Compound; Symmetry; measured; Functional; Result
H-phase Ti2CS; -; -; optB88-vdW; ΔE_f -1.38 eV/atom
Ti5Si3; P63/mcm; volume = 15.57 Å³/atom (diffraction); r²SCAN+D4; average volume per atom 15.2 Å3/atom